First-principles data

With HSE06, we obtain for tetragonal Be2CuInTe4 (I-42m) a second-order elastic constant C33 of 89.32 GPa, a second-order elastic constant C44 of 37.57 GPa, a Hill-averaged Poisson ratio of 0.274, a longitudinal wave velocity of the polycrystalline aggregate of 4.102 km/s, a v_t (polycrystal) of 2.287 km/s and an elastic Debye temperature θ_D of 255.0 K.

Calculations on monoclinic HfZrPtS3Se3 (Cm) with PET-OMAD-S+D3(BJ) (machine-learned potential) yield a lowest ω_opt(Γ) (< 0 if imaginary) of 48.61 1/cm.

With MGGAC, we obtain for rhombohedral perovskite LAO (+3.6% shear strain between [1-100] and [11-20]) a calculated minimum vertical band gap of 4.403 eV. Measurements on unstrained LaAlO3 (perovskite, R-3c) find a band gap of 5.6 eV.

Calculations on rhombohedral LaSiO (R-3m) with mBJ yield a CBM effective mass of 0.29 mₑ.

With r2SCAN, we obtain for tetragonal Np2Se5 (P42/nmc) (remark: doubtful: the k-mesh, or the interpolation on it, may be too coarse) a max. atomic spin moment m_s of 3.315 μ_B.

With HSE06, we obtain for trigonal Sr2MgH6 (P-3m1) (-1% uniaxial strain along [11-20]) a lattice constant a of 5.458 Å, a lattice parameter c of 4.199 Å, a crystallographic density D_x of 3.170 g/cc, a mean nearest-neighbour distance of 2.077 Å, a minimum distance from H to its nearest neighbors of 1.937 Å and a first-shell H bond distance (max.) of 1.948 Å. When unstrained Sr2MgH6 (P-3m1) is measured, a = 5.561, c = 4.171 Å (293 K, powder diffraction).

Calculations on α-quartz silicon dioxide (+1.5% shear strain between [0001] and [11-20]) with MVS (remark: doubtful: the differences between the cells may be largely numerical noise or rounding) yield a CBM effective mass of 0.51 mₑ. In the lab, SiO2 (amorphous) shows an electron mass of 0.5 m_e (film, tunnelling effective mass, thermally grown thin oxide, Fowler-Nordheim tunnelling).

Calculations on orthorhombic carbon dioxide (Pnma) (at 4 GPa) with rev-vdW-DF2 (remark: doubtful: the pseudopotential, basis or grid may have caused an error) yield a lowest ω_opt(Γ) (< 0 if imaginary) of -51.87 1/cm.

With HISS, we obtain for trigonal Hf2Sn2S7Se (P3m1) a calculated minimum vertical band gap of 2.341 eV.

With r2SCAN, we obtain for monoclinic Ti2Nb4Mo8AlAg (C2/m) (-0.8% uniaxial strain along [100]) an average DOS within approximately ±0.4 eV of the Fermi level of 0.944 states/eV per atom, a strain energy of 0.792 meV/atom and a stress along the uniaxial loading direction (positive for tension) of -1.796 GPa.

With GW (G0W0@HSE06), we obtain for hexagonal In2TeSe (P63mc) a calculated minimum vertical band gap of 1.262 eV.

With optB88-vdW, we obtain for orthorhombic Ba3BiAs4 (Immm) (+2.25% uniaxial strain along [001]) a strain energy of 2.388 meV/atom and a stress along the uniaxial loading direction (positive for tension) of 1.005 GPa.

With PBEsol, we obtain for Co5Si3 (Cmmm) (on the lattice of Co5Ge3) a mean nearest-neighbour distance of 2.383 Å and a mean first-shell distance ⟨R⟩ for the Si site of 2.450 Å.

With SevenNet-l3i5 (machine-learned potential), we obtain for Mn2CuAl5 (Amm2) a volume per atom of 14 Å³/atom.

With r2SCAN, we obtain for tetragonal LaOs2Zn2C (P4/mmm) a bulk modulus K of 175 GPa.

Calculations on monoclinic Ba2HfBiO6 (C2/m) with SevenNet-l3i5 (machine-learned potential) yield a bulk modulus K of 131 GPa.

With PBEsol, we obtain for Ba4BiO6 (R-3c) (+1.2% biaxial strain in the (10-10) plane) a calculated bandgap energy of 0.0 eV.

With MS1, we obtain for hexagonal HfFeAs (P-62m) (remark: not the ground state) a magnetic moment of 0.5 μB/atom.

Calculations on W4SeTe7 (Pm) with GW (G0W0@PBE) yield a calculated bandgap energy of 1.2 eV.

Calculations on rhombohedral Pb2LaTaO6 (R-3) with SOGGA (remark: without LO-TO splitting) yield an ω_max(Γ) of 757 1/cm.

With HSE06, we obtain for rhombohedral LaFeO3 (R-3c) a magnetic moment of 1.0 μB/atom. In the lab, LaFeO3 (orthorhombic perovskite, Pnma) shows a saturation moment per atom of 0.0088 μB (single crystal, in a saturating field, weak ferromagnetic moment of canted antiferromagnet, bulk).

Calculations on monoclinic VZr5C6 (C2/m) with HSE06 yield an average DOS within approximately ±0.4 eV of the Fermi level of 0.175 states/eV per atom.

Calculations on monoclinic BaAgBr6 (C2/m) with PBEsol yield a volume per atom of 30 Å³/atom.

Calculations on tetragonal FePt2Ga (I4/mmm) with LDA yield a magnetic moment of 0.8 μB/atom.

With PBEsol, we obtain for tetragonal Ca7Bi3O2 (I4/mmm) (+2.4% biaxial strain in the (001) plane) a volume per atom of 25 Å³/atom.

With HSE03, we obtain for ScGe2BiTe5 (R3m) a calculated bandgap energy of 0.2 eV.

With HSE06, we obtain for tetragonal Ca2FeO3Cl (P4/nmm) a magnetic moment of 0.7 μB/atom.

Calculations on monoclinic C7H5IO2 (P21) (at 3 GPa) with rMGGAC (remark: doubtful) yield a direction-averaged hole mass m_h (harmonic mean) of 1.278 mₑ.

Calculations on orthorhombic Si2CN4 (Aea2) (+0.5% uniaxial strain along [010]) with DD-RSH-CAM yield a calculated minimum vertical band gap of 7.494 eV.

Calculations on hexagonal Pd2Sn3 (P63/mmc) with SevenNet-l3i5 (machine-learned potential) yield a second-order elastic constant C44 of 15.50 GPa, a Hill-averaged Poisson ratio of 0.413, a longitudinal wave velocity of the polycrystalline aggregate of 3.379 km/s, a v_t (polycrystal) of 1.303 km/s and an elastic Debye temperature θ_D of 156.4 K.

With GFN1-xTB (tight binding), we obtain for monoclinic Ag6Cu (C2/m) (+3.6% shear strain between [100] and [010]) a strain energy of 2.221 meV/atom and a τ of 1.109 GPa.

With PBEsol, we obtain for monoclinic Cs4MgCdSn2 (C2/m) an elastic Debye temperature θ_D of 106.2 K.